First-principles data

## ordered Ta0.25Nb0.75N in #166, pressurized to 2.5 GPa
PET-MAD-S 1.6 (machine-learned potential) results
volume: 11 A^3/atom

## MnP-type iron monophosphide
PET-OMat-S (machine-learned potential) results
volume: 11 A^3/atom
expt.: volume 11.80 Å³/atom (diffraction)